- Hf3(BO3)4 [#220]: r²SCAN volume 11.5 Å^3/atom
- WAl3 [#5], no spin: r²SCAN volume 15.2 Å^3/atom
- Ba3SrSn2RuO10 [#129]: r²SCAN volume 14.4 Å^3/atom
- CdBe31Te32 [#215]: r²SCAN volume 23.1 Å^3/atom
- tetragonal triuranium silicide: r²SCAN volume 19.0 Å^3/atom [experiment: volume = 19.77 Å³/atom (diffraction)]
- B2CN2 [#156]: r²SCAN volume 5.8 Å^3/atom
- Ta7V12WS38 [#143]: r²SCAN volume 19.5 Å^3/atom
- Li12CuZn16Sb4S32 [#3], no spin: r²SCAN volume 20.3 Å^3/atom